Calculated properties

With r2SCAN meta-GGA, we obtain for orthorhombic NdFeSi3 in Fmm2 a magnetic moment per atom of 0.64 μB/atom.
Calculations on monoclinic ordered YAl0.5In0.5O3 in Cm (-2% (100) biaxial strain) with DFT (PBEsol) (remark: without LO-TO splitting) yield a highest-frequency Γ mode without LO–TO splitting of 749 cm⁻¹.
Calculations on orthorhombic TiMo3 in Immm with PET-MAD-S 1.6 (machine-learned potential) yield a max. Γ phonon freq. (computed cell) of 271.0 cm⁻¹.
Calculations on InBiO4 in Cmmm (+1.5% biaxial strain in the (001) plane) with r2SCAN meta-GGA yield a largest O–ligand distance in the first coordination shell of 2.216 angstrom and a relative change in the (001) interplanar spacing of -1.065 %.
Calculations on Mo2S2SeTe in Cm (-1% biaxial strain in the (100) plane) with r2SCAN+D3(BJ) (remark: without LO-TO splitting) yield a highest-frequency Γ mode without LO–TO splitting of 436 cm⁻¹.
Calculations on rhombohedral MgTaN2 in R-3m with PET-OMat-S (machine-learned potential) (remark: without LO-TO splitting) yield a highest-frequency Γ mode without LO–TO splitting of 651 cm⁻¹.
Calculations on trigonal LiTlS in P3m1 with DFT (PBEsol) (remark: without LO-TO splitting) yield a highest-frequency Γ mode without LO–TO splitting of 376 cm⁻¹.
Measurements on BaSrZnWO6 (Fm-3m) find a band gap of 3.5 eV (powder, 295 K, diffuse reflectance). With TM, we obtain for cubic BaSrZnWO6 in F-43m a calculated lowest direct bandgap of 3.125 eV.